Calculated properties

Task: estimate the r²SCAN result for marcasite-type OsP2 (-1% [100] uniaxial strain) (remark: doubtful).
Answer: mean electronic relative permittivity 16.22 and long-wavelength refractive index (mean over directions) 4.028

Q: What does PBE+D3 give for monoclinic AlCl3 (aluminum chloride) in C2/m, #12 (at p = 4 GPa)?
A: The mean electronic relative permittivity is 3.434 and the long-wavelength refractive index (mean over directions) is 1.853.
In experiments on AlCl3 (C2/m) at ambient pressure, the refractive index is 1.56 (at 589 nm).

Q: What does PBE give for tetragonal PbSi2N4 in I-42d, #122 (remark: doubtful)?
A: The mean electronic relative permittivity is 7.846 and the long-wavelength refractive index (mean over directions) is 2.801.

Task: estimate the r²SCAN result for wurtzite BeTe.
Answer: mean electronic relative permittivity 6.888
Experiment gives BeTe (zinc blende, F-43m) an electronic permittivity of 7 (298 K, infrared reflection).

Q: What does PBEsol give for anti-Ruddlesden-Popper Ca4Sb2O (+0.8% (001) biaxial strain) (remark: doubtful)?
A: The mean electronic relative permittivity is 9.886 and the long-wavelength refractive index (mean over directions) is 3.144.

Q: What does PBE give for orthorhombic Sn2GeSiO8 in Cmm2, #35 (remark: doubtful)?
A: The mean electronic relative permittivity is 4.442.

Task: estimate the r²SCAN result for LiNaClBr in R3m (-1.5% biaxial strain in the (0001) plane).
Answer: mean electronic relative permittivity 2.767

Q: What does PBE give for hexagonal Ba2CsAsCl2 in P-6m2, #187 (+1.5% [11-20] uniaxial strain) (remark: doubtful)?
A: The mean electronic relative permittivity is 4.704.

Task: estimate the PBEsol result for zinc-blende BeSe in F-43m.
Answer: mean electronic relative permittivity 6.120, long-wavelength refractive index (mean over directions) 2.474 and birefringence (extraordinary less ordinary index) 0.000
In the lab, it shows an electronic permittivity of 6.1.

Task: estimate the PBEsol result for chalcopyrite MgSiN2 in I-42d, #122 (at p = 7.5 GPa).
Answer: mean electronic relative permittivity 4.483

Task: estimate the PBE result for rhombohedral TiBaO3 (+1.5% (0001) biaxial strain).
Answer: mean electronic relative permittivity 5.354, long-wavelength refractive index (mean over directions) 2.314 and birefringence (extraordinary less ordinary index) -0.177
As measured, unstrained TiBaO3 (P4mm) has an electronic permittivity of 5.76 (approximate, square of visible refractive index 2.4). As measured, unstrained TiBaO3 (perovskite, P4mm) has a refractive index of 2.4. As measured, unstrained TiBaO3 (tetragonal, P4mm) has a size of the birefringence of 0.055 (single crystal, at 589 nm, 298 K, optically negative, nc < na).

Task: estimate the PBE result for β-Ge3N4 in P63/m, #176 (initial structure: P63/m).
Answer: mean electronic relative permittivity 5.017

Task: estimate the r2SCAN+D4 result for orthorhombic BiOBr in Pnma, #62 (+0.75% (001) biaxial strain).
Answer: mean electronic relative permittivity 5.697 and long-wavelength refractive index (mean over directions) 2.387
As measured, BiOBr (layered BiOBr, P4/nmm) has a refractive index of 2.2 (nanostructure, at 1550 nm, in the basal plane, spectral ellipsometry).

Task: estimate the PBE result for cubic Na3SI in Pm-3m, #221 (optimized from Pm-3m input geometry).
Answer: mean electronic relative permittivity 3.409, long-wavelength refractive index (mean over directions) 1.847 and birefringence (extraordinary less ordinary index) 0.000

Task: estimate the LDA result for vacancy-ordered double perovskite K2PtBr6 in Fm-3m (-1.5% biaxial strain in the (001) plane) (remark: doubtful).
Answer: mean electronic relative permittivity 5.124 and long-wavelength refractive index (mean over directions) 2.264

Task: estimate the PBEsol+D3(BJ) result for spinel Al2CdO4 (+1.6% [001] uniaxial strain).
Answer: mean electronic relative permittivity 3.786, long-wavelength refractive index (mean over directions) 1.946 and birefringence (extraordinary less ordinary index) 0.010